Crystal & Space group & System & Theory & Remark & Result & experiment \\
\hline
orthorhombic MnFe$_{2}$ & Fmmm & +1.6% biaxial strain in the (010) plane, other dimensions held & MEAM (force field) & - & energy relative to the unstrained structure 6.715 meV per atom; avg. in-plane stress (+ = tension) 5.424 GPa & - \\
cubic Cs$_{2}$AgInI$_{6}$ & Fm$\bar{3}$m & - & PBE+D3(BJ) & - & theoretical electronic band gap 0.00 eV & - \\
trigonal CdZn$_{2}$S$_{2}$Se & P3m1 & on the lattice of MgZn2S2Se & mBJ & - & theoretical smallest direct gap 2.958 eV & - \\
tetragonal FeCoB$_{2}$ & I$\bar{4}$m2 & -1.5% biaxial strain in the (001) plane & LDA & - & magnetic moment 0.36 μB per atom & - \\
rubidium iron chloride RbFeCl3 & P63/mmc & - & HSEsol & - & theoretical electronic band gap 2.86 eV & - \\
rhombohedral In$_{2}$Ga$_{2}$Sb$_{3}$P & R3m & - & PBEsol+D3(BJ) & - & electronic density of states at the Fermi level N(E$_{F}$) 0.110 states/eV per atom & - \\
hexagonal Ag$_{3}$Ni$_{2}$In & P$\bar{6}$m2 & +2% biaxial strain in the (0001) plane, other dimensions held & r2SCAN & doubtful & energy relative to the unstrained structure 8.797 meV per atom & - \\
orthorhombic Mg$_{3}$SiTe & Pmmm & - & LDA & without LO-TO splitting & ω$_{max}$(Γ) 511 1/cm & - \\
ZrTiO4 & Cmmm & +0.5% biaxial strain in the (001) plane & vdW-DF-C09 & doubtful & electron band mass 0.88 m0 & - \\
Hf3TiB4 & Cmmm & - & SevenNet-l3i5 (machine-learned potential) & - & volume per atom 13.5 A^3/atom & - \\
orthorhombic In$_{2}$GaS$_{3}$ & Immm & +0.75% biaxial strain in the (001) plane & PET-OMat-S (machine-learned potential) & - & energy relative to the unstrained structure 0.649 meV per atom; avg. in-plane stress (+ = tension) 0.623 GPa & - \\
vacancy-ordered double perovskite Cs$_{2}$HfCl$_{6}$ & - & +1.5% biaxial strain in the (110) plane & PBEsol & - & theoretical smallest direct gap 4.148 eV & unstrained Cs2HfCl6 (Fm-3m): optical gap = 5.6 eV (powder, photoluminescence excitation maximum of the intrinsic 375 nm emission) \\
orthorhombic MgFeCr$_{4}$O$_{8}$ & Imm2 & +1.5% uniaxial strain along [100] & SevenNet-0 (machine-learned potential) & doubtful & energy relative to the unstrained structure 0.794 meV per atom; σ (uniaxial, tension positive) 1.593 GPa & - \\
hexagonal Ti$_{2}$NBr & P$\bar{6}$m2 & - & PET-OMAD-S (machine-learned potential) & - & volume per atom 13.2 A^3/atom & - \\
Cd5S4Se & Cm & +3% biaxial strain in the (010) plane & r2SCAN & - & volume per atom 26.9 A^3/atom & - \\
trigonal Ge$_{2}$Al$_{2}$Se$_{5}$ & P$\bar{3}$m1 & - & LDA & doubtful & density of states within about 0.2 eV of the Fermi energy 0.046 states/eV per atom & - \\
monoclinic GeSi$_{2}$N$_{4}$ & Pm & -2% biaxial strain in the (001) plane & PBE & doubtful & m$_{h}$* (harmonic average over directions) 6.602 m0; energy relative to the unstrained structure 12.86 meV per atom & - \\
monoclinic RuIr$_{2}$Co & C2/m & -1.6% biaxial strain in the (001) plane & BLYP & - & density of states within about 0.2 eV of the Fermi energy 1.182 states/eV per atom; Fermi velocity averaged over the Fermi surface 4.233 10⁵ m/s; DOS spin polarization near E$_{F}$ -2.46 %; highest spin magnetic moment among all atomic sites 0.957 μB & - \\
R8 Ge & R$\bar{3}$ & -0.75% biaxial strain in the (11-20) plane & GFN1-xTB (tight binding) & - & density of states within about 0.2 eV of the Fermi energy 0.092 states/eV per atom; energy relative to the unstrained structure 0.873 meV per atom; avg. in-plane stress (+ = tension) -0.843 GPa & - \\
monoclinic SnSi$_{7}$C$_{8}$ & Pm & +4.5% shear strain between [010] and [100] & PBEsol & - & electron band mass 0.35 m0 & - \\
orthorhombic CuAsF$_{4}$ & Cmmm & at 8 GPa & PBE & - & volume per atom 12.9 A^3/atom & - \\
trigonal Sn$_{3}$N$_{4}$ & P31c & - & HSE06@PBE & - & theoretical smallest direct gap 1.431 eV & Sn3N4 (γ, spinel, Fd-3m): band gap = 1.55 eV \\
HfSnO2S2 & Cmmm & at 16 GPa & SevenNet-l3i5 (machine-learned potential) & - & volume per atom 15.2 A^3/atom & - \\
trigonal WTiN$_{2}$ & P$\bar{3}$m1 & - & r2SCAN & doubtful: it includes the strain energy of another functional's geometry & ΔH$_{f}$ -1.04 eV/atom & - \\